compound	space group	system	theory	result	observed
Tl4Sr8AlNb10ReO40	P4/m	-	r2SCANh	calculated electronic band gap E<sub>g</sub> with SOC included 1.69 eV; density 5.96 g cm⁻³; energy above the lowest-energy combination of other phases 30 meV per atom	-
NiPt<sub>3</sub>Sn<sub>4</sub>	P-3m1, no. 164	(10-10) surface, spin-unpolarized	PBEsol	electron work function 4.42 eV	-
Cr3Si-type Mo<sub>3</sub>Pt	-	(310) surface	r2SCAN	E<sub>surf</sub> 2.93 J m⁻²	-
Li5Mg2Cd2ZnTe5Br5	Pmn21	(010) surface	r2SCAN	E<sub>surf</sub> 0.16 J m⁻²	-
TiSn<sub>4</sub>O<sub>6</sub>	P-42<sub>1</sub>c, no. 114	-	HSE06	calculated E<sub>g</sub> 1.91 eV	-
Ba<sub>2</sub>Nd<sub>2</sub>Fe<sub>4</sub>O<sub>11</sub>	Cmmm, no. 65	-	r2SCAN+U	V/N 12.8 A^3/atom	Ba2Nd2Fe4O11 (Pmna): volume 12.74 Å³/atom (diffraction)
InGa3Se5	C2	-	HSE06	calculated smallest direct band-gap energy E<sub>g</sub>,dir 2.32 eV; calculated electronic band gap E<sub>g</sub> with SOC included 2.17 eV	-
Ba<sub>2</sub>SrMg<sub>2</sub>Cu<sub>2</sub>P<sub>4</sub>	P-3m1, no. 164	(10-14) surface	r2SCAN	E<sub>surf</sub> 0.77 J m⁻²	-